DFT results

Calculations on V2AlN (vanadium aluminum nitride) (P63/mmc) with DFT (r2SCAN) yield a maximum magnetic moment on an individual atom of 0.72 Bohr magnetons, a magnetization of 0.00 T, a magnitude of the spin polarization at the Fermi level of 0.00 % and a magnetic energy difference ΔE = E_other − E_FM (lowest-energy other order) of -14.1 meV per magnetic atom.
With r2SCAN+U, we obtain for Sr7Cu16GaO24 (strontium copper gallium oxide) (P1) a maximum magnetic moment on an individual atom of 0.60 Bohr magnetons and a magnetization of 0.00 T.
With DFT (r2SCAN), we obtain for lanthanum monogermanide (Pnma) (remark: the magnetic order is undecided) a maximum magnetic moment on an individual atom of 0.10 Bohr magnetons, a magnetization of 0.07 T, a magnitude of the spin polarization at the Fermi level of 25 % and a magnetic energy difference ΔE = E_other − E_FM (lowest-energy other order) of 2 meV per magnetic atom.
With DFT (r2SCAN), we obtain for Co2AlO4 (cobalt aluminum oxide) (Imma) a maximum magnetic moment on an individual atom of 2.40 Bohr magnetons, a magnetization of 0.00 T and a magnetic energy difference ΔE = E_other − E_FM (lowest-energy other order) of -22 meV per magnetic atom.
With DFT (r2SCAN), we obtain for intermetallic Ta2Re3Mn (P63/mmc) a maximum magnetic moment on an individual atom of 2.75 Bohr magnetons, a magnetization of 0.00 T, a magnitude of the spin polarization at the Fermi level of 0.00 % and a magnetic energy difference ΔE = E_other − E_FM (lowest-energy other order) of -43 meV per magnetic atom.
Calculations on EuMg2Al2N4 (Cm) with r2SCAN+rVV10 (remark: the magnetic order is undecided) yield a maximum magnetic moment on an individual atom of 6.73 Bohr magnetons, a magnetization of 0.75 T, a magnitude of the spin polarization at the Fermi level of 100 % and a magnetic energy difference ΔE = E_other − E_FM (lowest-energy other order) of 4 meV per magnetic atom.
Calculations on CaMnSnO4 (Imma) with r2SCAN+U yield a maximum magnetic moment on an individual atom of 4.26 Bohr magnetons, a magnetization of 0.00 T and a magnetic energy difference ΔE = E_other − E_FM (lowest-energy other order) of -3 meV per magnetic atom.
With DFT (r2SCAN), we obtain for intermetallic Mn4Ni15Pd (P4/mmm) a maximum magnetic moment on an individual atom of 3.57 Bohr magnetons, a magnetization of 1.30 T, a magnitude of the spin polarization at the Fermi level of 51 % and a magnetic energy difference ΔE = E_other − E_FM (lowest-energy other order) of 10 meV per magnetic atom.
Calculations on intermetallic MnFe2Sn3 (Cmmm) with DFT (r2SCAN) yield a maximum magnetic moment on an individual atom of 3.24 Bohr magnetons, a magnetization of 0.78 T, a magnitude of the spin polarization at the Fermi level of 14 % and a magnetic energy difference ΔE = E_other − E_FM (lowest-energy other order) of 9 meV per magnetic atom.
Calculations on CrIn31Sn16Se16 (P2) with r2SCAN+rVV10 (remark: the magnetic order is undecided) yield a maximum magnetic moment on an individual atom of 3.37 Bohr magnetons, a magnetization of 0.00 T, a magnitude of the spin polarization at the Fermi level of 0.00 % and a magnetic energy difference ΔE = E_other − E_FM (lowest-energy other order) of -3 meV per magnetic atom.
With DFT (r2SCAN), we obtain for TmFe3Si2 (thulium iron silicide) (P6/mmm) (remark: 4f moments left out) a maximum magnetic moment on an individual atom of 2.24 Bohr magnetons, a magnetization of 0.00 T, a magnitude of the spin polarization at the Fermi level of 0.00 % and a magnetic energy difference ΔE = E_other − E_FM (lowest-energy other order) of -86 meV per magnetic atom.
With DFT (r2SCAN), we obtain for Ho6FeSb2 (P-62m) (remark: 4f moments left out; the magnetic order is undecided) a maximum magnetic moment on an individual atom of 2.60 Bohr magnetons, a magnetization of 0.01 T, a magnitude of the spin polarization at the Fermi level of 32 % and a magnetic energy difference ΔE = E_other − E_FM (lowest-energy other order) of 1 meV per magnetic atom.
Calculations on Y16Hf15MoO56 (yttrium hafnium molybdenum oxide) (R-3m) with DFT (r2SCAN) (remark: the magnetic order is undecided) yield a maximum magnetic moment on an individual atom of 1.05 Bohr magnetons and a magnetization of 0.02 T.
With DFT (r2SCAN), we obtain for Ag16Cd7TcSi8O32 (P1) a maximum magnetic moment on an individual atom of 1.82 Bohr magnetons, a magnetization of 0.00 T and a magnetic energy difference ΔE = E_other − E_FM (lowest-energy other order) of -6 meV per magnetic atom.
With DFT (r2SCAN), we obtain for Sc3Si2 (scandium silicide) (P4/mbm) (remark: the magnetic order is undecided) a maximum magnetic moment on an individual atom of 0.14 Bohr magnetons, a magnetization of 0.07 T, a magnitude of the spin polarization at the Fermi level of 9 % and a magnetic energy difference ΔE = E_other − E_FM (lowest-energy other order) of 2 meV per magnetic atom.
Calculations on intermetallic Pu5Ir3 (I4/mcm) with DFT (r2SCAN) yield a maximum magnetic moment on an individual atom of 4.79 Bohr magnetons, a magnetization of 0.00 T, a magnitude of the spin polarization at the Fermi level of 0.00 % and a magnetic energy difference ΔE = E_other − E_FM (lowest-energy other order) of -20 meV per magnetic atom.
With DFT (r2SCAN), we obtain for Co25Ni4 (I-43m) a maximum magnetic moment on an individual atom of 2.06 Bohr magnetons, a magnetization of 1.78 T, a magnitude of the spin polarization at the Fermi level of 76 % and a magnetic energy difference ΔE = E_other − E_FM (lowest-energy other order) of 33 meV per magnetic atom.
With r2SCAN+U+rVV10, we obtain for Ba3VO5 (I4/mcm) (remark: the magnetic order is undecided) a maximum magnetic moment on an individual atom of 0.71 Bohr magnetons, a magnetization of 0.00 T and a magnetic energy difference ΔE = E_other − E_FM (lowest-energy other order) of 0.0 meV per magnetic atom.
With DFT (r2SCAN), we obtain for AgAlCr4Te8 (silver aluminum chromium telluride) (F-43m) (remark: the magnetic order is undecided) a maximum magnetic moment on an individual atom of 3.17 Bohr magnetons, a magnetization of 0.37 T and a magnetic energy difference ΔE = E_other − E_FM (lowest-energy other order) of 0.0 meV per magnetic atom.
With DFT (r2SCAN), we obtain for CuNiSe2 (copper nickel selenide) (P3m1) (remark: the magnetic order is undecided) a maximum magnetic moment on an individual atom of 1.05 Bohr magnetons, a magnetization of 0.00 T, a magnitude of the spin polarization at the Fermi level of 0.00 % and a magnetic energy difference ΔE = E_other − E_FM (lowest-energy other order) of -5 meV per magnetic atom.
Calculations on Hf8Ti15TaO48 (hafnium titanium tantalum oxide) (Cm) with DFT (r2SCAN) (remark: the magnetic order is undecided) yield a maximum magnetic moment on an individual atom of 0.28 Bohr magnetons, a magnetization of 0.01 T and a magnetic energy difference ΔE = E_other − E_FM (lowest-energy other order) of 0.0 meV per magnetic atom.
Calculations on SiB6 (R-3m) with DFT (r2SCAN) yield a maximum magnetic moment on an individual atom of 0.10 Bohr magnetons, a magnetization of 0.11 T and a magnitude of the spin polarization at the Fermi level of 17 %.
Calculations on Ba16YZr7O32 (barium yttrium zirconium oxide) (P4/mmm) with r2SCAN0 (remark: the magnetic order is undecided) yield a maximum magnetic moment on an individual atom of 0.47 Bohr magnetons and a magnetization of 0.01 T.
With DFT (r2SCAN), we obtain for TiGe15Te8Se8 (P1) (remark: the magnetic order is undecided) a maximum magnetic moment on an individual atom of 1.45 Bohr magnetons, a magnetization of 0.03 T and a magnetic energy difference ΔE = E_other − E_FM (lowest-energy other order) of 0.0 meV per magnetic atom.
With DFT (r2SCAN), we obtain for Fe8Al2Si (iron aluminum silicide) (R-3m) a maximum magnetic moment on an individual atom of 2.65 Bohr magnetons, a magnetization of 1.68 T, a magnitude of the spin polarization at the Fermi level of 42 % and a magnetic energy difference ΔE = E_other − E_FM (lowest-energy other order) of 28 meV per magnetic atom.
Calculations on Nb4FeP (niobium iron phosphide) (P4/mcc) with DFT (r2SCAN) yield a maximum magnetic moment on an individual atom of 1.83 Bohr magnetons, a magnetization of 0.16 T, a magnitude of the spin polarization at the Fermi level of 1 % and a magnetic energy difference ΔE = E_other − E_FM (lowest-energy other order) of 17 meV per magnetic atom.
With DFT (r2SCAN), we obtain for V3Cr3Ge2 (R32) (remark: the magnetic order is undecided) a maximum magnetic moment on an individual atom of 0.83 Bohr magnetons, a magnetization of 0.07 T and a magnitude of the spin polarization at the Fermi level of 31 %.
Calculations on intermetallic Li2BaIn (Pmmn) with DFT (r2SCAN) (remark: the magnetic order is undecided) yield a maximum magnetic moment on an individual atom of 0.09 Bohr magnetons, a magnetization of 0.05 T and a magnitude of the spin polarization at the Fermi level of 27 %.
Calculations on Gd3Ni6Si2 (gadolinium nickel silicide) (Im-3m) with DFT (r2SCAN) yield a maximum magnetic moment on an individual atom of 7.07 Bohr magnetons, a magnetization of 0.00 T, a magnitude of the spin polarization at the Fermi level of 0.00 % and a magnetic energy difference ΔE = E_other − E_FM (lowest-energy other order) of -13 meV per magnetic atom.
With DFT (r2SCAN), we obtain for Ti3VC2 (titanium vanadium carbide) (Imma) a maximum magnetic moment on an individual atom of 0.47 Bohr magnetons, a magnetization of 0.00 T, a magnitude of the spin polarization at the Fermi level of 0.00 % and a magnetic energy difference ΔE = E_other − E_FM (lowest-energy other order) of -7 meV per magnetic atom.
In experiments on YVO3 (Pnma), the ordered moment is 1.6 μB (distorted perovskite, below 71 K, for V, neutron scattering). Calculations on YVO3 (yttrium vanadium oxide) (Pnma) with r2SCANh (remark: the magnetic order is undecided) yield a maximum magnetic moment on an individual atom of 1.52 Bohr magnetons and a magnetization of 0.42 T.
With DFT (r2SCAN), we obtain for intermetallic Fe4Ni5 (I4/mmm) a maximum magnetic moment on an individual atom of 3.04 Bohr magnetons, a magnetization of 1.81 T, a magnitude of the spin polarization at the Fermi level of 69 % and a magnetic energy difference ΔE = E_other − E_FM (lowest-energy other order) of 74 meV per magnetic atom.